compound	space group	case	functional	remark	mean atomic volume [A^3/atom]	experiment
CdSb2PbO6	R3, rhombohedral	-	SevenNet-l3i5 (machine-learned potential)	-	17	-
PbCdAu2S2Se2	Fmm2, orthorhombic	-	HISS	-	26	-
Hg2Cd4S4TeSe	P1, triclinic	-	r²SCAN	-	28	-
Ba-Cd-Pt-In compound BaCdPt2In	F222, orthorhombic	-	SevenNet-0 (machine-learned potential)	-	25	-
AgAsCO	P21/m	-	HSE06+D3	-	22	-
In6GaP2As5	R3m, rhombohedral	-	GGA-PBEsol	-	27	-
C15 Co2Zr	-	-	MACE-MPA-0 (machine-learned potential)	-	14	volume 13.89 Å³/atom (diffraction)
HfIr2Si2	I4/mmm	-	TM	-	15	-
Sr2CaTe3 (strontium calcium telluride)	P-3m1, trigonal	-	GGA-PBEsol	-	34	-
CoPdAs (cobalt palladium arsenide)	F-43m, cubic	-	r²SCAN	doubtful: a missing or small moment may come from starting with too little spin, or none	15	-
Ga4BSb5	R3m, rhombohedral	-	HSE	-	27	-
Pb4SSe3	R-3m	-	HSE	-	29	-
CaPdP (calcium palladium phosphide)	P6_3/mmc, hexagonal	-	MS-B86bl	-	20	-
PtGe	Imm2	-	GGA-PBEsol	-	19	PtGe (Pnma): volume 16.14 Å³/atom (diffraction)
BaYCuSe3	Cmcm	-1% biaxial strain in the (001) plane	r²SCAN	-	26	-
Sc-Rh-Au compound ScRhAu2	P4/mmm, tetragonal	-	HISS	-	16	-
Cs3SO4F	P-43m, cubic	-	r²SCAN	-	23	-
Pd-In compound PdIn2	I4/mcm, tetragonal	-	GGA-PBEsol	-	20	-
CdRhNiPb	F-43m	-	r²SCAN-L	-	17	-
defect chalcopyrite Ga2MnSe4	-	-	vdW-DF2	-	28	volume 24.76 Å³/atom (diffraction)
In2Ag2Se3S	Pm, monoclinic	uniaxial [010] strain of +2%	GGA-PBEsol	-	27	-
Y-In-Ag-Zn compound Y6InAgZn4	I4/mmm, tetragonal	-	GGA-PBEsol	-	23	-
Pb6HfO8 (lead hafnium oxide)	Fm-3m, cubic	-	HSE	-	18	-
ScNbO4 (scandium niobium oxide)	Pnc2, orthorhombic	-	r²SCAN+D3(BJ)-ATM	-	12	-
Al2AsSb	P-4m2, tetragonal	(001) in-plane biaxial strain of +1.2%	r²SCAN	-	26	-
K2NaTiOF5	I4mm	-	GGA-PBEsol	-	14	-
Sc-Ag-Zn compound ScAgZn2	F-43m, cubic	-	HSE	-	17	-
CdLi2SiSe4	I-4, tetragonal	uniaxial [100] strain of -1.6%	PET-OMat-S (machine-learned potential)	-	25	-
H2Cl3	Fdd2	-	HSE06+D3(BJ)	doubtful: it relaxed to a cell whose proportions differ from the given one's by over 8%	19	-
In2B3Sb5	R3m, rhombohedral	-	GGA-PBEsol	-	23	-
Zr-Zn-In-Sn compound Zr6Zn4InSn	I4/mmm, tetragonal	-	HSE	-	20	-
antiperovskite InTi3N	-	(001) in-plane biaxial strain of +1%	PET-OMat-S (machine-learned potential)	-	15	-